Simulation summary

compound, symmetry, system, method, cell volume per atom [A^3/atom], lab value
Cd2SnSiAs4, I-4, -, DFT-PBEsol, 25.8, -
PbCl4 (lead tetrachloride), C2/c, -, LDA+SOC, 26.7, "volume = 30.40 Å³/atom (150 K, diffraction)"
SrMgTl2, Fm-3m, -, TPSS, 28.5, -
InGa4N2As3, R3m, at 6 GPa, DFT-r2SCAN, 17.8, -